According to HSE06@PBE, the (001) surface of SnGeO₄ (I4₁/a, No. 88) (10.9 Å film) has a theoretical E_gap of 2.60 eV.

According to HSE06@PBE, the (11-20) surface of MgCdSSe (P3m1) (4.2 Å film) has a theoretical E_gap of 3.70 eV.

According to HSE06 hybrid DFT, a (112̄0) slab of ScInN₂ (about 8 Å thick ({110} on the underlying cubic axes)) has a theoretical E_gap of 0.91 eV.

At the r2SCAN+D3(BJ) level, W2Mo2S5Se3 (Cm) shows a theoretical E_gap of 1.04 eV.

According to DFT-LDA, ScPdZnAl (F4̄3m, No. 216) has a theoretical E_gap of 0.00 eV.

In experiments on bulk K (Im-3m), the band gap is 0 eV (a metal, no gap). At the DFT (PBE) level, the (110) surface of K (Im-3m) (7.5 Å film) shows a theoretical E_gap of 0.00 eV.

According to vdW-DF2, the (010) surface of HfTiGe₂ (Amm2, No. 38) (3.8 Å film) has a theoretical E_gap of 0.00 eV.

At the PBE+D3(BJ) level, a freestanding sheet of InGaSeTe (R3m, No. 160) (2 layers) shows a theoretical E_gap of 0.31 eV.

According to HSE03, GeSiO₄ (C2, No. 5) has a theoretical E_gap of 5.73 eV.

As measured, Al0.2Ga0.8N (alloy, P63mc) has a band gap of 3.81 eV (film, photoluminescence peak). According to HSE06@PBE, the (100) surface of Ga₄AlN₅ (I4̄, No. 82) (3.5 Å film) has a theoretical E_gap of 1.54 eV.

According to DFT (PBEsol), a (110) slab of HfCo (about 9 Å thick) has a theoretical E_gap of 0.00 eV.

Experimentally, BN (P-6m2) has an optical gap of 5.83 eV (film, 1 layer, UV-vis absorption). At the HSE06@PBE level, a sheet of BN (P-6m2) (4 layers) shows a theoretical E_gap of 5.68 eV.